| formula | space group | case | method | result | measured |
|---|---|---|---|---|---|
| PbCsBrCl2 | P4/mmm | - | PBEsol | electron effective mass 0.19 m_e | - |
| cubic PbTiO3 | Pm-3m | started as Pmmm | SCAN | transverse speed of sound in a polycrystal 3.668 km/s; elastic Debye temperature 530.0 K | PbTiO3 (P4mm): Debye temperature = 337 K (polycrystal, calorimetric, specific heat) |
| AuPAsCl | R3m | - | PBE | volume 26.0 Å³/atom | - |
| GeBiSbTe4 | - | sheet | GLLB-SC | hole mass (harmonic mean over directions) 0.600 m_e | - |
| rock-salt gadolinium arsenide | - | - | r²SCAN+D3(BJ) | formation energy -1.77 eV/atom | formation enthalpy = -74.4 kcal/mol (NaCl structure) |
| bcc iron | - | - | LDA | magnetic moment 2.05 μB/atom | saturation moment per atom = 2.22 μB (from saturation magnetisation) |
| PbCdH3F3 | Pmmm | - | PBE | volume 19.1 Å³/atom | - |
| wurtzite mercuric telluride | P6_3mc | - | PBEsol | lowest optical phonon at the zone centre (negative if imaginary) 17.14 cm⁻¹ | - |